{"compound": "1T-germanium diiodide", "method": "PBE0", "computed band gap [eV]": 3.31, "experiment": "band gap 2.59 eV (optical measurement)"}
{"compound": "Li3NiCoMnO6", "space_group": "C2", "method": "HSEsol", "computed band gap [eV]": 3.42}
{"compound": "Cs2HgSn3S8", "space_group": "P212121", "method": "MS2", "computed band gap [eV]": 2.14, "experiment": "band gap 2.72 eV (orthorhombic)"}
{"compound": "Rb3Ti3O(PO4)3(P2O7)", "space_group": "Pca21, No. 29", "system": "single point on the r2SCAN geometry", "method": "r2SCAN0", "computed band gap [eV]": 5.40, "experiment": "band gap 3.54 eV (orthorhombic, UV-Vis diffuse reflectance)"}
{"compound": "indium(I) iodide", "space_group": "Cmcm, No. 63", "system": "at the r2SCAN+rVV10 geometry", "method": "HSE06, changed by as much as spin-orbit coupling changes the semilocal one", "computed band gap [eV]": 1.37}
{"compound": "beta-disodium disulfide", "method": "r2SCANh", "computed band gap [eV]": 2.28}
{"compound": "Ba2In2Se5", "space_group": "Pbca, No. 61", "system": "at the r2SCAN+rVV10 geometry", "method": "LAK", "computed band gap [eV]": 2.29}
{"compound": "Cs4Ge(P2Se6)2", "space_group": "Pca21, No. 29", "system": "at the r2SCAN+rVV10 geometry", "method": "LC-ωPBE", "computed band gap [eV]": 6.83, "experiment": "Cs4Ge(P2Se6)2 (orthorhombic): band gap 2.0 eV"}
{"compound": "orthorhombic BWO", "space_group": "Pca21, No. 29", "method": "DFT-PBEsol", "computed band gap [eV]": 1.98}
{"compound": "Bi4GeTe7", "space_group": "P-3m1", "system": "on the r2SCAN+rVV10 structure", "method": "r2SCANh", "computed band gap [eV]": 1.12, "experiment": "band gap 0.17 eV (layered, alternating Bi2Te3 quintuple and GeBi2Te4 septuple layers, PbBi4Te7 type, single crystal, 23 K, ARPES)"}
{"compound": "antifluorite magnesium germanide", "space_group": "Fm-3m, No. 225", "system": "single point on the r2SCAN geometry", "method": "QSGW with the vertex", "computed band gap [eV]": 0.74, "experiment": "band gap 0.54 eV (polycrystal)"}
{"compound": "CsTa3O6(SeO3)2", "space_group": "P-3m1", "method": "revTPSS", "computed band gap [eV]": 2.72}
{"compound": "BaAl4Se7", "space_group": "Pc, No. 7", "method": "r2SCANh", "computed band gap [eV]": 3.55}
{"compound": "InAlP2", "space_group": "I-42d, No. 122", "method": "LAK", "computed band gap [eV]": 2.42, "experiment": "In0.5Al0.5P (zincblende random alloy, F-43m): smallest direct gap 2.6 eV (film, low-temperature optical absorption)"}
{"compound": "CaFe2O4-type strontium indate", "method": "optB86b-vdW", "computed band gap [eV]": 1.95, "experiment": "band gap 3.8 eV (orthorhombic, powder, UV-vis diffuse reflectance)"}
{"compound": "spinel mercury chromium sulfide", "method": "HSE06+D3", "remark": "D3 may have made this false", "computed band gap [eV]": 0.97, "experiment": "optical gap 1.4 eV (spinel, 298 K)"}
{"compound": "EuGa2Se4", "space_group": "Fddd, No. 70", "system": "at the r2SCAN+rVV10 geometry", "method": "LC-ωPBE", "computed band gap [eV]": 6.97}
{"compound": "Nd2Te3", "space_group": "Pnma", "system": "on the r2SCAN+rVV10 structure", "method": "TASK", "remark": "4f levels left out", "computed band gap [eV]": 0.60, "experiment": "Nd2Te3 (phase not stated): band gap 0.8 eV"}
{"compound": "β-germanium(IV) sulfide", "system": "at the r2SCAN+rVV10 geometry", "method": "mTASK", "computed band gap [eV]": 3.67, "experiment": "GeS2 (phase not stated): band gap 3.4 eV"}
{"compound": "ferberite (FeWO4)", "space_group": "P2/c", "method": "r2SCAN0", "computed band gap [eV]": 3.30}
{"compound": "pyrite FeS2", "space_group": "Pa-3", "method": "r2SCANh", "computed band gap [eV]": 2.15}
{"compound": "Ag7PbP3S12", "space_group": "P21/c, No. 14", "method": "BEEF-vdW", "remark": "it relaxed far from the starting structure", "computed band gap [eV]": 1.82, "experiment": "Ag7PbP3S12 (monoclinic): band gap 2.09 eV"}
{"compound": "chalcopyrite zinc tin arsenide", "system": "at the r2SCAN+rVV10 geometry", "method": "evGW0", "computed band gap [eV]": 0.74, "experiment": "band gap 0.75 eV"}
{"compound": "Ba5(BO3)3F", "space_group": "Pnma", "system": "on the r2SCAN structure", "method": "DFT-HSE06", "computed band gap [eV]": 5.67, "experiment": "optical gap 5.42 eV (orthorhombic, Sr5(BO3)3F type, single crystal, 80 K, optical absorption)"}
{"compound": "tetragonal CsAuI3 perovskite", "space_group": "I4/mmm, No. 139", "system": "at the r2SCAN+rVV10 geometry", "method": "LC-ωPBE", "computed band gap [eV]": 4.25, "experiment": "band gap 1.31 eV"}
{"compound": "KI", "space_group": "Fm-3m", "method": "PBE0", "computed band gap [eV]": 5.57, "experiment": "band gap 6.3 eV (direct)"}
{"compound": "iridium sesquisulfide", "space_group": "Pbcn, No. 60", "method": "B3LYP", "computed band gap [eV]": 2.13}
{"compound": "t-selenium", "method": "PBE0", "computed band gap [eV]": 3.10, "experiment": "band gap 1.8 eV (hexagonal selenium, quoted experimental value)"}
{"compound": "antiferroelectric orthorhombic lead hafnate", "method": "DFT-r2SCAN", "computed band gap [eV]": 3.25, "experiment": "band gap 3.4 eV (perovskite, optical measurement)"}
{"compound": "defect chalcopyrite mercury thiogallate", "space_group": "I-4, No. 82", "method": "revPBE+D3", "computed band gap [eV]": 1.77, "experiment": "band gap 2.84 eV (defect chalcopyrite, 298 K)"}
{"compound": "NaBaP3O9", "space_group": "P212121", "system": "on the r2SCAN structure", "method": "CAM-B3LYP", "computed band gap [eV]": 10.65}
{"compound": "KSb5S8", "space_group": "Pc, No. 7", "system": "at the r2SCAN+rVV10 geometry", "method": "PBEsol-1/2", "computed band gap [eV]": 2.30, "experiment": "optical gap 1.82 eV (crystalline)"}